When B2 CuPd (Pm-3m, cubic) (biaxial ε∥ = -1.2%, (001) plane) is calculated with DFT-PBEsol (remark: doubtful), the density of states N(E) averaged over approximately EF ± 0.2 eV is 0.723 states/eV per atom.

When TlNaO2 (R-3m, rhombohedral) is calculated with DFT (LDA), the electron effective mass is 0.23 mₑ.

As measured, unstrained BaS (NaCl type, Fm-3m) has a smallest direct gap of 3.94 eV (single crystal, 2 K, direct gap at X point). When rock-salt BaS (Fm-3m, cubic) (biaxial ε∥ = +2%, (001) plane) is calculated with GW (G₀W₀@PBE), the calculated direct band gap is 3.676 eV.

When K2Te (Fm-3m, cubic) (biaxial ε∥ = +1%, (001) plane) is calculated with DFT-HSE06, the calculated band-gap energy is 2.86 eV.

We ran DFT-PBE on CuRh3 (P-6m2, hexagonal) and found that its calculated band-gap energy is 0.00 eV.

When ordered NaI0.25Cl0.75 (Pm-3m, cubic) is calculated with DFT-PBE, the formation energy from the elements is -1.67 eV per atom.

Measurements on SnRb2Cl6 (Fm-3m) find a volume of 28.94 Å³/atom (diffraction). We ran PET-OMat-S (machine-learned potential) on vacancy-ordered double perovskite SnRb2Cl6 and found that its cell volume per atom is 31.7 Å³/atom.

We ran DFT-PBEsol on ScAu2Al (Fm-3m) (on the lattice of ScAu2In) and found that its density of states N(E) averaged over approximately EF ± 0.2 eV is 0.473 states/eV per atom and its mean Fermi velocity ⟨vF⟩ is 6.995 10⁵ m/s.

When AlGaInP3 (P3m1, trigonal) is calculated with DFT-r2SCAN, the electron effective mass is 0.15 mₑ.

We ran optB88-vdW on CsCl-type RuSi (Pm-3m, cubic) and found that its density of states N(E) averaged over approximately EF ± 0.4 eV is 0.156 states/eV per atom.

Measurements on PbLi (Pm-3m) find a volume of 21.84 Å³/atom (diffraction). We ran PET-OMAD-S (machine-learned potential) on beta-PbLi and found that its cell volume per atom is 21.6 Å³/atom.

Measurements on ZnS (F-43m) at ambient pressure find a longitudinal speed of sound of 5.398 km/s (295 K, Voigt-Reuss-Hill average of measured elastic constants) and a transverse speed of sound of 2.776 km/s (295 K, Voigt-Reuss-Hill average of measured elastic constants). Measurements on ZnS (cubic, F-43m) at ambient pressure find a Debye temperature of 315 K (300 K). Measurements on ZnS (zincblende, F-43m) at ambient pressure find a Poisson's ratio of 0.318 (polycrystal, CVD multispectral grade). When zinc-blende ZnS (2.5 GPa) is calculated with DFT-PBEsol, the νH is 0.330, the aggregate compressional wave velocity VP is 5.619 km s⁻¹, the vt (polycrystal) is 2.830 km s⁻¹ and the Debye temperature from elastic wave velocities is 356.0 K.

When CaB6 (Pm-3m) is measured, the formation enthalpy is -28.6 kcal/mol (298 K). When CaB6 (Pm-3m, cubic) is calculated with DFT-r2SCAN, the formation energy from the elements is -0.48 eV per atom.

When ordered Mg0.5Zn0.5O (P-6m2, hexagonal) (biaxial ε∥ = +2%, (0001) plane) is calculated with DFT-PBEsol, the strain energy is 5.938 meV/atom and the avg. in-plane stress (+ = tension) is 4.234 GPa.

When Ag5Sr (P6/mmm, hexagonal) is calculated with DFT-r2SCAN, the density of states N(E) averaged over approximately EF ± 0.2 eV is 0.399 states/eV per atom, the orientationally averaged unscreened plasma frequency is 6.478 eV, the in-plane Drude plasma frequency is 5.357 eV, the c-axis Drude plasma frequency is 8.276 eV, the (ρλ)_avg over directions is 11.95 10⁻¹⁶ Ω m² and the basal-plane ρλ is 15.84 10⁻¹⁶ Ω m².

When TiNbGe (P3m1) is calculated with DFT-PBEsol, the frequency of the lowest Γ-point optical mode (negative values denote imaginary frequencies) is 88.25 1/cm.